Computed values

With PBEsol, we obtain for Hf4PdAg [P4/mmm, tetragonal] a ΔE_f of -0.33 eV/atom.

With r²SCAN, we obtain for KLaSe4 [P4/nbm, tetragonal] a ΔE_f of -1.42 eV/atom.

With r2SCAN+rVV10, we obtain for SbTe [P-3m1, trigonal] a ΔE_f of -0.11 eV/atom.

With r²SCAN, we obtain for Ga9As8N [P1, triclinic] a ΔE_f of -0.39 eV/atom.

With r2SCAN+U+rVV10, we obtain for CoTeO3 [Pnma] a ΔE_f of -1.21 eV/atom.

Calculations on tetragonal BaTiO3 [P4mm] with r²SCAN yield a ΔE_f of -3.41 eV/atom. Experimentally, it has a formation enthalpy of -1660 kJ/mol (298 K, Barin's thermochemical tables).

Calculations on BiMg15Si8O32 [R-3m, rhombohedral] with r2SCAN0 yield a ΔE_f of -2.92 eV/atom.

With r²SCAN, we obtain for NaNi3O5 [P21/m, monoclinic] a ΔE_f of -1.16 eV/atom.

With r²SCAN, we obtain for Mo16Ni31In [Fmm2, orthorhombic] (NM calculation) a ΔE_f of -0.01 eV/atom.

With r2SCAN+rVV10, we obtain for Pb16O15Se [Cm] a ΔE_f of -1.19 eV/atom.

Calculations on CuBe2GaS4 [I-42m, tetragonal] with r2SCAN+rVV10 yield a ΔE_f of -0.95 eV/atom.

With HSE06, we obtain for InSiS3 [P-31m, trigonal] a ΔE_f of -0.67 eV/atom.